Computed values

[r2SCAN meta-GGA] Nb3K3Si2O13 (P-62c) (remark: has imaginary modes): high-frequency dielectric constant = 4.13, refraction index = 2.03, refractive index anisotropy (Δn) = 0.197, reflectivity below the band gap = 0.116, αe = 34.4 Å³ per formula unit, highest polar longitudinal optical phonon frequency = 1151 cm-1
[r2SCAN and r2SCAN+rVV10] Ta3SBr7 (Cm): high-frequency dielectric constant = 5.96, ionic contribution to the dielectric constant = 1.41, refraction index = 2.44, refractive index anisotropy (Δn) = 0.484, reflectivity below the band gap = 0.176, αe = 40.9 Å³ per formula unit
[r2SCAN+U and HSE06] sillenite FeBi25O40 (P23) (remark: has imaginary modes): high-frequency dielectric constant = 5.52, refraction index = 2.35, refractive index anisotropy (Δn) = 0.000, reflectivity below the band gap = 0.162, αe = 155 Å³ per formula unit, highest polar longitudinal optical phonon frequency = 633 cm-1
[HSE06 hybrid DFT] Zr2LaF11 (Ibam): high-frequency dielectric constant = 2.23, refraction index = 1.49, refractive index anisotropy (Δn) = 0.029, reflectivity below the band gap = 0.039, αe = 15.3 Å³ per formula unit
[r2SCAN+U and HSE06] La2MgMoO6 (P21/c): high-frequency dielectric constant = 4.60, ionic contribution to the dielectric constant = 18.8, refraction index = 2.14, refractive index anisotropy (Δn) = 0.024, reflectivity below the band gap = 0.132, αe = 16.6 Å³ per formula unit
[r2SCAN and r2SCAN+rVV10] NH4CdCl3 (Pnma) (remark: has imaginary modes): high-frequency dielectric constant = 3.04, refraction index = 1.74, refractive index anisotropy (Δn) = 0.037, reflectivity below the band gap = 0.073, αe = 12.6 Å³ per formula unit, highest polar longitudinal optical phonon frequency = 3429 cm-1 [observed: refractive index 1.711 (powder, at 589 nm, least principal value, grain immersion in white light)]
[HSE06 hybrid DFT] Mg2BaSb2 (P-3m1): high-frequency dielectric constant = 8.77, refraction index = 2.96, refractive index anisotropy (Δn) = 0.009, reflectivity below the band gap = 0.245, αe = 27.7 Å³ per formula unit
[r2SCAN and HSE06] IrCaTeO6 (P-31c): high-frequency dielectric constant = 4.30, ionic contribution to the dielectric constant = 5.64, refraction index = 2.07, refractive index anisotropy (Δn) = 0.468, reflectivity below the band gap = 0.122, αe = 14.7 Å³ per formula unit
[HSE06 hybrid DFT] Sn3TeSe8 (R-3m): high-frequency dielectric constant = 10.5, refraction index = 3.24, refractive index anisotropy (Δn) = 0.919, reflectivity below the band gap = 0.280, αe = 58.8 Å³ per formula unit
[r2SCAN meta-GGA] SrBa2B6O12 (R-3c): high-frequency dielectric constant = 2.67, ionic contribution to the dielectric constant = 4.20, refraction index = 1.63, refractive index anisotropy (Δn) = 0.122, reflectivity below the band gap = 0.058, αe = 23.7 Å³ per formula unit
[r2SCAN meta-GGA] silver tetrathioarsenate (Pmn21): high-frequency dielectric constant = 7.47, ionic contribution to the dielectric constant = 2.61, refraction index = 2.73, refractive index anisotropy (Δn) = 0.043, reflectivity below the band gap = 0.215, αe = 29.5 Å³ per formula unit
[r2SCAN+U and HSE06] Zn2NiAsO6 (C2/c): high-frequency dielectric constant = 4.56, ionic contribution to the dielectric constant = 6.91, refraction index = 2.13, refractive index anisotropy (Δn) = 0.308, reflectivity below the band gap = 0.131, αe = 13.3 Å³ per formula unit
[HSE06 hybrid DFT] VNaSe2 (R-3m): high-frequency dielectric constant = 7.84, refraction index = 2.80, refractive index anisotropy (Δn) = 0.804, reflectivity below the band gap = 0.224, αe = 13.9 Å³ per formula unit
[r2SCAN meta-GGA] stannic fluoride (I41/amd): high-frequency dielectric constant = 2.50, ionic contribution to the dielectric constant = 5.43, refraction index = 1.58, refractive index anisotropy (Δn) = 0.072, reflectivity below the band gap = 0.051, αe = 4.68 Å³ per formula unit
[r2SCAN+U and HSE06] WAl2MnO8 (Cmmm): high-frequency dielectric constant = 5.05, ionic contribution to the dielectric constant = 23.6, refraction index = 2.25, refractive index anisotropy (Δn) = 0.463, reflectivity below the band gap = 0.147, αe = 15.8 Å³ per formula unit
[HSE06 hybrid DFT] InAl3P4 (P-43m): high-frequency dielectric constant = 7.67, refraction index = 2.77, refractive index anisotropy (Δn) = 0.000, reflectivity below the band gap = 0.220, αe = 28.6 Å³ per formula unit
[HSE06 hybrid DFT] Cu3LaS3 (P-31m): high-frequency dielectric constant = 7.54, refraction index = 2.75, refractive index anisotropy (Δn) = 0.179, reflectivity below the band gap = 0.217, αe = 21.5 Å³ per formula unit
[r2SCAN and r2SCAN+rVV10] W3Te4Se2 (P3m1): high-frequency dielectric constant = 13.1, ionic contribution to the dielectric constant = 0.51, refraction index = 3.62, refractive index anisotropy (Δn) = 1.515, reflectivity below the band gap = 0.321, αe = 42.4 Å³ per formula unit
[r2SCAN meta-GGA] 10H-zinc monosulfide: high-frequency dielectric constant = 5.42, ionic contribution to the dielectric constant = 3.09, refraction index = 2.33, refractive index anisotropy (Δn) = 0.004, reflectivity below the band gap = 0.159, αe = 5.57 Å³ per formula unit [observed: ZnS (phase not stated): refractive index 2.4 (Ag-activated); ZnS (wurtzite, P63mc): size of the birefringence 0.004 (single crystal, at 1400 nm); ZnS (zincblende, F-43m): electronic permittivity 5.07]
[HSE06 hybrid DFT] samarium orthoantimonate (P21/c): high-frequency dielectric constant = 3.91, refraction index = 1.98, refractive index anisotropy (Δn) = 0.054, reflectivity below the band gap = 0.108, αe = 9.16 Å³ per formula unit
[r2SCAN and HSE06] KGdW2O8 (C2/c): high-frequency dielectric constant = 3.86, ionic contribution to the dielectric constant = 8.88, refraction index = 1.96, refractive index anisotropy (Δn) = 0.056, reflectivity below the band gap = 0.106, αe = 18.8 Å³ per formula unit [observed: refractive index 2.02 (at 800 nm)]
[HSE06 hybrid DFT] Li6AsS5I (Cc): high-frequency dielectric constant = 3.89, refraction index = 1.97, refractive index anisotropy (Δn) = 0.020, reflectivity below the band gap = 0.107, αe = 31.5 Å³ per formula unit
[r2SCAN and r2SCAN+rVV10] SnGeS2 (Pmc21): high-frequency dielectric constant = 11.9, ionic contribution to the dielectric constant = 14.0, refraction index = 3.45, refractive index anisotropy (Δn) = 0.207, reflectivity below the band gap = 0.303, αe = 17.0 Å³ per formula unit
[r2SCAN and r2SCAN+rVV10] β-cadmium dihydroxide: high-frequency dielectric constant = 3.25, ionic contribution to the dielectric constant = 4.34, refraction index = 1.80, refractive index anisotropy (Δn) = 0.153, reflectivity below the band gap = 0.082, αe = 4.97 Å³ per formula unit [observed: refractive index 1.802 (at 589 nm, middle principal value)]
[r2SCAN and PBEsol+U] SnCr2Ag2S6 (C2/m): high-frequency dielectric constant = 7.91, ionic contribution to the dielectric constant = 2.39, refraction index = 2.81, refractive index anisotropy (Δn) = 0.307, reflectivity below the band gap = 0.226, αe = 40.9 Å³ per formula unit
[r2SCAN and r2SCAN+rVV10] BiSr4SbO (Cmcm): high-frequency dielectric constant = 7.62, refraction index = 2.76, refractive index anisotropy (Δn) = 0.102, reflectivity below the band gap = 0.219, αe = 35.3 Å³ per formula unit, highest polar longitudinal optical phonon frequency = 337 cm-1
[r2SCAN meta-GGA] rubidium difluoroiodate (Pca21): high-frequency dielectric constant = 2.56, ionic contribution to the dielectric constant = 3.25, refraction index = 1.60, refractive index anisotropy (Δn) = 0.053, reflectivity below the band gap = 0.053, αe = 9.27 Å³ per formula unit
[HSE06 hybrid DFT] pyrite-type CdS2: high-frequency dielectric constant = 6.14, refraction index = 2.48, refractive index anisotropy (Δn) = 0.000, reflectivity below the band gap = 0.181, αe = 9.63 Å³ per formula unit
[HSE06 hybrid DFT] Lu2GeO5 (P21/c): high-frequency dielectric constant = 3.49, refraction index = 1.87, refractive index anisotropy (Δn) = 0.054, reflectivity below the band gap = 0.092, αe = 11.1 Å³ per formula unit
[r2SCAN meta-GGA] AgSnO5As (C2/c): high-frequency dielectric constant = 3.84, ionic contribution to the dielectric constant = 6.32, refraction index = 1.96, refractive index anisotropy (Δn) = 0.050, reflectivity below the band gap = 0.105, αe = 12.2 Å³ per formula unit
[HSE06 hybrid DFT] NaKSe (Pnma): high-frequency dielectric constant = 3.62, refraction index = 1.90, refractive index anisotropy (Δn) = 0.007, reflectivity below the band gap = 0.097, αe = 9.15 Å³ per formula unit
[r2SCAN and r2SCAN+rVV10] C5H4MgN2O5 (P21): high-frequency dielectric constant = 2.71, ionic contribution to the dielectric constant = 1.58, refraction index = 1.64, refractive index anisotropy (Δn) = 0.260, reflectivity below the band gap = 0.059, αe = 14.3 Å³ per formula unit